1. Sn5Se7 (P-3m1, #164), at the lattice parameters of Sn5Te7: rev-vdW-DF2 average DOS within approximately ±0.4 eV of the Fermi level 0.475 states/eV per atom
2. MnPd5As (P4/mmm, #123), (001) plane strained biaxially by -2%: DFT (r2SCAN) (remark: not the ground state) average DOS within approximately ±0.4 eV of the Fermi level 0.353 states/eV per atom, largest atomic spin magnetic moment 4.209 μ_B
3. Fe2Co7Pt3 (Cm), on the lattice of Fe2Co7Ni3: hybrid DFT (HSE06) average DOS within approximately ±0.4 eV of the Fermi level 0.352 states/eV per atom, spin polarization near the Fermi level -41.75 %, largest atomic spin magnetic moment 3.175 μ_B
4. V2Ni5Pd5 (Pmmm, #47): DFT (r2SCAN) average DOS within approximately ±0.4 eV of the Fermi level 1.060 states/eV per atom
5. La2Y3PdPt (P-1, #2), (001) plane strained biaxially by +1.5%: N12 average DOS within approximately ±0.4 eV of the Fermi level 1.372 states/eV per atom
6. Bi3TiAl2O9 (P-3m1, #164): DFT (r2SCAN) (remark: doubtful: the cells may be in different spin or electronic states, so their differences needn't come from the stated change) average DOS within approximately ±0.4 eV of the Fermi level 0.281 states/eV per atom
7. SnW3Se5Te3 (P3m1), on the lattice of VW3Se5Te3: DFT-LDA average DOS within approximately ±0.4 eV of the Fermi level 0.506 states/eV per atom
8. triple perovskite Ba3CoNb2O9, strained +6.75% in shear between [0001] and [11-20]: DFT (PBEsol) average DOS within approximately ±0.4 eV of the Fermi level 0.230 states/eV per atom, spin polarization near the Fermi level -87.59 %, largest atomic spin magnetic moment 2.569 μ_B, strain energy Es 11.90 meV per atom, shear stress 4.430 GPa [lab value: unstrained Ba3CoNb2O9 (P-3m1): ordered moment = 1.02 μB (for Co, 0.244 K, neutron powder diffraction)]
9. ordered Sn0.125Ge0.5625Si0.3125 (R3m, #160): GFN1-xTB (tight binding) average DOS within approximately ±0.4 eV of the Fermi level 0.110 states/eV per atom
10. Mg5Ag6Pb (Immm, #71): r²SCAN+SOC average DOS within approximately ±0.4 eV of the Fermi level 0.251 states/eV per atom
11. SrLaVO4 (Cmcm): DFT (PBEsol) average DOS within approximately ±0.4 eV of the Fermi level 0.335 states/eV per atom, spin polarization near the Fermi level 53.73 %, largest atomic spin magnetic moment 1.270 μ_B, relative total energy (Cmmm phase taken as zero) -2.72 meV per atom
12. Ru2In3Pb (Pmma): HSE03+SOC average DOS within approximately ±0.4 eV of the Fermi level 0.475 states/eV per atom